First-principles data

| crystal | space group | case | experiment | functional | result |
|---|---|---|---|---|---|
| Al2InGaO6 | R3 | - | - | WC | computed band gap 2.8 eV |
| half-Heusler SnAuLu | - | - | volume = 23.58 Å³/atom (diffraction) | PBE | volume 24 Å³ per atom |
| tetragonal Ge3C | P-4m2 | uniaxial ε_[100] = +2%, ε⊥ = 0 | - | GFN1-xTB (tight binding) | density of states within about 0.2 eV of the Fermi level 0.068 states/eV per atom; energy relative to the unstrained cell 3.573 meV/atom; uniaxial stress, positive in tension 3.043 GPa |
| cubic perovskite TiBaO3 | - | under biaxial strain of -2% in the (001) plane | unstrained TiBaO3 (Pm-3m): band gap = 3.41 eV (thermal gap from high-temperature equilibrium conductivity (above 600 C), conductivity minimum vs PO2) | B3LYP | computed smallest direct gap 3.452 eV |
| cubic magnesium palladium arsenide (Mg3Pd3As4) | P-43m | uniaxially strained by -0.8% along [111] | - | PBEsol | computed band gap 0.0 eV |
| CsCl-type RhIn | - | - | - | PBEsol | bulk modulus 175 GPa |
| hexagonal zirconium tungsten sulfide (ZrWS4) | P-6m2 | under biaxial strain of +2% in the (0001) plane | - | PBE+D3(BJ) | computed band gap 0.0 eV |
| hexagonal SiO2 | P6222 | uniaxially strained by -0.75% along [1-100] | - | r2SCAN | mean transverse strain 0.242 % |